First-principles data

crystal  symmetry  method  remark  result  experiment
hexagonal BaGdTe₂  P6₃/mmc  r²SCAN  the magnetic order is undecided  largest atomic moment 7.35 μB; magnetisation 0.00 T; size of the spin polarisation at Fermi level 0.00 %; lead of parallel spins over the best other order -2 meV per magnetic atom  -
Li4Ca18Ni5Pd9N9  Pmmm  r²SCAN  -  largest atomic moment 0.67 μB; magnetisation 0.00 T; size of the spin polarisation at Fermi level 1 %; lead of parallel spins over the best other order -18 meV per magnetic atom  -
tetragonal CsMo₂Br₆Cl  I4₁/amd  r2SCAN+U  -  largest atomic moment 2.24 μB; magnetisation 0.00 T; lead of parallel spins over the best other order -20 meV per magnetic atom  -
Sr2Cu3O5  Immm  r2SCAN+U  -  largest atomic moment 0.62 μB; magnetisation 0.00 T  -
monoclinic HgMnF₅  C2/c  r2SCAN+U+rVV10  -  largest atomic moment 3.27 μB; magnetisation 0.00 T; lead of parallel spins over the best other order -24.4 meV per magnetic atom  -
triclinic SbCNS₃F₆  P1̄  r2SCAN+rVV10  the magnetic order is undecided  largest atomic moment 0.20 μB; magnetisation 0.06 T  -
rhombohedral Fe₃VO₇  R3m  r2SCAN+U  -  largest atomic moment 3.85 μB; magnetisation 0.00 T; lead of parallel spins over the best other order -153.5 meV per magnetic atom  -
orthorhombic LaV₃SiBi  Amm2  r²SCAN  the magnetic order is undecided  largest atomic moment 1.34 μB; magnetisation 0.06 T; size of the spin polarisation at Fermi level 5 %; lead of parallel spins over the best other order -2 meV per magnetic atom  -
monoclinic AgFe₄F₁₄  P2₁/m  r2SCAN+U  -  largest atomic moment 4.07 μB; magnetisation 0.00 T; lead of parallel spins over the best other order -123 meV per magnetic atom  -
tetragonal AgCuFe₂Te₄  I4̄  r2SCAN+rVV10  -  largest atomic moment 3.40 μB; magnetisation 0.00 T; lead of parallel spins over the best other order -318 meV per magnetic atom  -
tetragonal Zn₃Fe₂Al₄Te₁₂  I4̄2m  HSE06+D3  -  largest atomic moment 3.63 μB; magnetisation 0.00 T  -
monoclinic MnVSe₃F  C2/m  r2SCAN+rVV10  -  largest atomic moment 3.49 μB; magnetisation 0.51 T; size of the spin polarisation at Fermi level 100 %; lead of parallel spins over the best other order 9 meV per magnetic atom  -
hexagonal V₂Au₃P₃  P6̄2m  r2SCAN+rVV10  the magnetic order is undecided  largest atomic moment 1.81 μB; magnetisation 0.00 T; size of the spin polarisation at Fermi level 0.00 %; lead of parallel spins over the best other order -2 meV per magnetic atom  -
CdFe4V2O12  P1  r2SCAN+U  -  largest atomic moment 3.98 μB; magnetisation 0.00 T; lead of parallel spins over the best other order -35 meV per magnetic atom  -
hexagonal Mn₂FeS₃  P6₃/mcm  r²SCAN  -  largest atomic moment 4.18 μB; magnetisation 0.00 T  -
tetragonal spinel cupric chromite  -  r2SCAN+U  -  largest atomic moment 2.42 μB; magnetisation 0.82 T; lead of parallel spins over the best other order -90 meV per magnetic atom  ordered moment 2.61 μB (for Cr, the total of its ferrimagnetic and antiferromagnetic components, at 2 K, by neutron diffraction, on a powder), saturation moment per atom 0.071 μB (tetragonally distorted normal spinel, approximate value)